N4 Sn3 (#166) by BEEF-vdW → wavenumber of the lowest-lying optical phonon at the Brillouin zone centre (negative if imaginary) -90.75 cm-1
Ga3AlN3As (P3m1), +1.2% shear strain between [1-100] and [11-20] by r2SCAN → wavenumber of the lowest-lying optical phonon at the Brillouin zone centre (negative if imaginary) 63.34 cm-1
YNiAuZn (R3m) by LDA → wavenumber of the lowest-lying optical phonon at the Brillouin zone centre (negative if imaginary) 93.93 cm-1
WGe (P213), -3% uniaxial strain along [111] by PBEsol → wavenumber of the lowest-lying optical phonon at the Brillouin zone centre (negative if imaginary) 89.51 cm-1
ordered BeSe<sub>0.25</sub>Te<sub>0.75</sub> (#115) by r2SCAN → wavenumber of the lowest-lying optical phonon at the Brillouin zone centre (negative if imaginary) 79.70 cm-1, orientation-averaged phonon thermal conductivity at 300 K 40.48 W/m-K, lattice thermal conductivity perpendicular to the c axis at 300 K 44.93 W/m-K, c-axis component of the lattice thermal conductivity tensor at 300 K 31.57 W/m-K, average lattice thermal conductivity of the isotopically pure crystal at 300 K 56.61 W/m-K
Al1 Au1 Zr1 (#187) by r2SCAN → wavenumber of the lowest-lying optical phonon at the Brillouin zone centre (negative if imaginary) 93.28 cm-1
Al3 B1 N3 P1 (#38) by r2SCAN → wavenumber of the lowest-lying optical phonon at the Brillouin zone centre (negative if imaginary) 198.7 cm-1
Bi1 Cu1 S2 (#62), -2.4% axial strain in the [001] direction by r2SCAN → wavenumber of the lowest-lying optical phonon at the Brillouin zone centre (negative if imaginary) 26.56 cm-1, orientation-averaged phonon thermal conductivity at 300 K 2.748 W/m-K, average lattice thermal conductivity of the isotopically pure crystal at 300 K 2.751 W/m-K [measured: unstrained Bi1 Cu1 S2 (Pnma): thermal conductivity = 0.5 W/(m K) (300 K)]